DFT (PBEsol) gives CuNiSn<sub>4</sub> in R-3m, rhombohedral a volume of 21 Å³ per atom. HSE03 predicts that Mg<sub>5</sub>S<sub>4</sub>Se in R3m, rhombohedral has a volume of 23 Å³ per atom. DFT (PBEsol) predicts that MgO<sub>3</sub>Zn<sub>2</sub> in I4/mmm, tetragonal (under 4.5 GPa pressure) has a volume of 9 Å³ per atom. hybrid DFT (HSE06) predicts that H<sub>2</sub>KN in Cm, monoclinic has a volume of 14 Å³ per atom. In experiments on H2KN (P21/m), the volume is 13.86 Å³/atom (diffraction). hybrid DFT (HSE06) predicts that F<sub>6</sub>K<sub>3</sub>Zn in P-1, triclinic (-1.5% (001) biaxial strain) has a volume of 17 Å³ per atom. DFT (PBEsol) predicts that MgAgGaS3 in Cm has a volume of 22 Å³ per atom. Stillinger-Weber (force field) gives HgS<sub>3</sub>Zn<sub>2</sub> in Imm2, orthorhombic a volume of 21 Å³ per atom. optB88-vdW predicts that AgAl<sub>2</sub>IO<sub>3</sub> in Cm, monoclinic has a volume of 16 Å³ per atom. DFT (r2SCAN) predicts that PdPt<sub>6</sub>Ti in P4/mmm, tetragonal has a volume of 15 Å³ per atom. rVV10 predicts that 2H-WSe2 in P63/mmc has a volume of 21 Å³ per atom. Experiment gives it a volume of 20.15 Å³/atom (diffraction). r2SCAN+D4 predicts that rhombohedral sodium azide has a volume of 14 Å³ per atom. DFT (LDA) predicts that Br<sub>2</sub>I<sub>2</sub>In<sub>2</sub>KNa in P2/m, monoclinic has a volume of 34 Å³ per atom. PET-OMat-S (machine-learned potential) gives AsBaFe<sub>2</sub>P in I4mm, tetragonal (+0.75% axial strain in the [100] direction) a volume of 19 Å³ per atom. PET-OMAD-S (machine-learned potential) gives Bi<sub>2</sub>S<sub>6</sub>SbSc in P1, triclinic (-2.4% axial strain in the [001] direction) a volume of 25 Å³ per atom. PET-OMAD-S (machine-learned potential) predicts that La<sub>6</sub>P<sub>2</sub>S<sub>3</sub>Se in C2, monoclinic has a volume of 26 Å³ per atom. hybrid DFT (HSE06) predicts that MoS<sub>6</sub>W in C2/m, monoclinic has a volume of 19 Å³ per atom. hybrid DFT (HSE06) gives CuGaSTe in I2<sub>1</sub>2<sub>1</sub>2<sub>1</sub>, orthorhombic a volume of 23 Å³ per atom. DFT (PBEsol) predicts that As<sub>3</sub>Ga<sub>3</sub>InSb in Amm2, orthorhombic (under 0.5 GPa pressure) has a volume of 25 Å³ per atom. PET-OMat-S (machine-learned potential) gives Ge<sub>2</sub>HfO<sub>8</sub>Ti in I-4, tetragonal (under 2 GPa pressure) a volume of 10 Å³ per atom. BEEF-vdW gives Mg2ZnO3 in C2/m a volume of 10 Å³ per atom. B3PW91 predicts that Hg3STeSe in Cc has a volume of 30 Å³ per atom. r2SCAN+rVV10 predicts that AlAuNiZr in P-3m1, trigonal has a volume of 16 Å³ per atom. DFT (r2SCAN) predicts that AlCoIrZr in F-43m, cubic (+2.4% (001) biaxial strain) has a volume of 15 Å³ per atom. HSE12s gives AlPtTi<sub>6</sub> in Pm-3, cubic a volume of 16 Å³ per atom.